Calculated properties

crystal & space group & case & functional & remark & result & measured \\
\hline
zinc pyroarsenate & C2/m & (010) plane strained biaxially by -2% & DFT (PBEsol) & - & average volume per atom 12 Å³/atom & unstrained Zn2As2O7 (C2/c): volume 12.13 Å³/atom (240 K, diffraction) \\
Sr₂HfSnO₆ & I4/m & - & r2SCAN meta-GGA & without LO-TO splitting & highest optical phonon frequency at Γ 807 cm-1 & - \\
TiSiO4 & P-3m1 & - & MACE-MPA-0 (machine-learned potential) & - & average volume per atom 21 Å³/atom & - \\
Ni₂BiSb & P-6m2 & in the Pd₂BiSb lattice & DFT (PBE) & - & electronic density of states near the Fermi level (within about 0.2 eV) 0.781 states/eV per atom; avg. Fermi velocity vF 4.930 10⁵ m/s & - \\
Sn₅S₂Se₂Te & Imm2 & (010) plane strained biaxially by -1.5% & DFT (PBEsol) & - & maximum distance from Sn to its first-shell neighbors 3.068 Å; strain along the (010) plane normal 0.260 % & - \\
Cr₃Mn₃Zn₂C₂ & P-4m2 & - & DFT (PBEsol) & - & electronic density of states near the Fermi level (within about 0.2 eV) 0.902 states/eV per atom; electron spin polarization in an energy window around EF 20.72 %; maximum spin magnetic moment on a single atom 2.354 μ_B & - \\
Sr₂SnTiO₆ & P4/mmm & - & mBJ & - & calculated minimum vertical band gap 3.404 eV & - \\
CsBiRe₂O₈ & P-3m1 & (0001) plane strained biaxially by +3% & DFT-LDA & - & electronic density of states near the Fermi level (within about 0.4 eV) 0.488 states/eV per atom & - \\